DFT results

Task: estimate the DFT-PBEsol result for potassium hexachlorotellurate(IV) (space group Fm-3m).
Answer: cell volume per atom 28.7 Å³ per atom
As measured, it has a volume of 28.96 Å³/atom (diffraction).

Q: What does DFT (LDA) give for PbZnSe₂ (space group P-6m2)?
A: The cell volume per atom is 29.1 Å³ per atom.

Q: What does SevenNet-l3i5 (machine-learned potential) give for ordered Al₀.₅In₀.₅As (space group P4/mmm)?
A: The E_form is 0.07 eV atom⁻¹.

Q: What does DFT (r2SCAN) give for MoSn3S8 (space group R-3m) (-1.2% biaxial strain in the (0001) plane)?
A: The cell volume per atom is 22.8 Å³ per atom.

Task: estimate the SevenNet-l3i5 (machine-learned potential) result for Co2PtNi2 (space group R3m).
Answer: cell volume per atom 12.1 Å³ per atom

Q: What does DFT (LDA) give for RhCoAl₂ (space group P4/mmm)?
A: The density of electronic states g(E) within roughly 0.2 eV on either side of the Fermi level is 0.401 states/eV per atom, the Fermi velocity averaged over the Fermi surface is 3.332 10⁵ m/s and the maximum atom-resolved spin moment is 0.000 Bohr magnetons.

Q: What does DFT-PBEsol give for Pb3ZrTi2O9 (space group Pmm2) (-1% biaxial strain in the (100) plane)?
A: The hole effective mass m_h* harmonically averaged over directions is 0.483 m0, the strain energy is 1.831 meV per atom and the mean biaxial stress (tension positive) is -1.958 GPa.

Task: estimate the rev-vdW-DF2 result for ordered PtS₀.₇₅Se₁.₂₅ (space group P3m1) (ordered P3m1 structure with 12% unlike-atom pairs).
Answer: cell volume per atom 19.6 Å³ per atom